Al3 Au1 Ni4 (No. 123) / PBEsol (remark: without LO-TO splitting) / highest zone-center phonon 361 cm⁻¹
Cu1 Ir1 Sn1 Zn1 (No. 119) / PET-OMAD-S (machine-learned potential) / shear modulus (Hill average) 45.66 GPa / Young's modulus (Hill average) 125.2 GPa / elastic constant C11 196.5 GPa / elastic constant C12 137.4 GPa / elastic constant C13 141.1 GPa / elastic constant C33 229.3 GPa
Ti2MoAl5 (Pmmm) / PBEsol (remark: without LO-TO splitting) / highest zone-center phonon 369 cm⁻¹
Cs2KInBr4 (P2/m) / HSE06 / calculated band gap 3.8 eV
TiMnIrSn (F-43m) / HSE06 (remark: without LO-TO splitting) / highest zone-center phonon 259 cm⁻¹
zinc-blende mercuric telluride / BEEF-vdW (remark: without LO-TO splitting) / highest zone-center phonon 91 cm⁻¹; vs expt.: HgTe (zinc blende, F-43m): highest zone-centre phonon = 116 cm⁻¹ (film, 1.5 K, resonant Raman scattering)
Al2 N1 P1 (No. 31), biaxially strained by +3% in the (001) plane / HSE06 / calculated band gap 1.0 eV
Cs1 La1 O2 (No. 194) / HSE06 / calculated smallest direct gap 4.295 eV
Pb5Se4Te (R-3m), +2% biaxial strain in the (0001) plane, other dimensions held / GFN1-xTB (tight binding) / energy relative to the unstrained cell 13.46 meV/atom / mean in-plane stress, positive in tension 3.864 GPa
Al1 As1 In2 P2 (No. 119), biaxially strained by +1.6% in the (001) plane / PBEsol / lowest optical phonon at the zone centre (negative if imaginary) 58.33 cm⁻¹ / mean lattice thermal conductivity at 300 K 18.79 W/(m K) / lattice thermal conductivity across the c axis at 300 K 22.06 W/(m K) / mean lattice thermal conductivity at 300 K with a single isotope of each element 18.82 W/(m K)
manganese diphosphide (No. 191) / r²SCAN+rVV10 (remark: not the ground state) / magnetic moment 0.0 μB per atom
alpha-calcium difluoride / AFQMC / volume 13 Å³ per atom; vs expt.: volume = 13.59 Å³/atom (diffraction)
CaRuAl2 (P4/mmm) / SOGGA11 / lowest optical phonon at the zone centre (negative if imaginary) 127.1 cm⁻¹
thallium bismuth disulfide (No. 160) / GW (G₀W₀@HSE06) / calculated smallest direct gap 1.394 eV; vs expt.: TlBiS2 (R-3m): band gap = 0.4 eV
Al3 Ru2 (No. 164) / r²SCAN+rVV10 / formation energy -0.5 eV per atom
Ag1 In5 Te8 (No. 111) / PBEsol / volume 34 Å³ per atom
Zn2Cd3S3Te2 (R3m) / r2SCAN (remark: doubtful: the gap is so narrow that the bands may be inverted) / electron effective mass 0.12 electron masses
Cl1 F6 K1 (No. 148) / LDA (remark: doubtful: it includes the strain energy of another functional's geometry) / formation energy -1.5 eV per atom
Al5 N2 Sb3 (No. 44) / r2SCAN / formation energy -0.4 eV per atom
Si2 Ta2 W1 (No. 127) / PET-OMAD-S (machine-learned potential) / lowest optical phonon at the zone centre (negative if imaginary) 84.20 cm⁻¹
Cd2 Mg1 Se2 Te2 Zn1 (No. 8) / r2SCAN / static dielectric constant 10
I6 Na2 Pb1 Sr1 (No. 146) / r2SCAN / static dielectric constant 9
Cd1 Mg1 S1 Se1 (No. 25) / HSE06 / calculated band gap 2.6 eV
Cu2GeSeTe2 (Cmc21) / PBEsol / lowest optical phonon at the zone centre (negative if imaginary) 34.92 cm⁻¹ / mean lattice thermal conductivity at 300 K 4.966 W/(m K) / mean lattice thermal conductivity at 300 K with a single isotope of each element 5.050 W/(m K)
As1 Bi2 P1 Sn2 Zn2 (No. 1) / PBEsol / density 6.548 g/cm³ / mean distance to the nearest neighbour 2.501 Å / lattice constant a 6.099 Å / lattice constant b 6.117 Å / lattice constant c 7.418 Å / mean distance from P to its 4 nearest neighbours 2.453 Å
2H-molybdenum(IV) telluride (No. 194) / LDA (remark: doubtful: it includes the strain energy of another functional's geometry) / formation energy -0.3 eV per atom; vs expt.: MoTe2 (P21/m): formation enthalpy = -0.2902 eV/atom (powder, 298.15 K, quoted from O'Hare and Hope)
Hf1 In1 Sn1 (No. 63) / PBEsol / volume 22 Å³ per atom
Cu2 Ge1 Hg1 S2 Te2 (No. 42), lattice fixed to that of Cu2HgSnS2Te2 / PBEsol / density of states within about 0.2 eV of the Fermi level 0.157 states/eV per atom
Mo1 N4 Ta3 (No. 187) / PBEsol / density of states within about 0.2 eV of the Fermi level 0.365 states/eV per atom / shear modulus (Hill average) 223.7 GPa / Young's modulus (Hill average) 556.9 GPa / elastic constant C11 660.1 GPa / elastic constant C12 199.8 GPa / elastic constant C13 189.2 GPa
Ni2 Pb1 Sc2 (No. 71) / vdW-DF2 / volume 19 Å³ per atom
Pb5 Se1 Te4 (No. 166) / r2SCAN / volume 34 Å³ per atom
TiAl (P21/m) / rev-vdW-DF2 / formation energy -0.4 eV per atom; vs expt.: TiAl (P4/mmm): formation enthalpy = -72.7 kJ/mol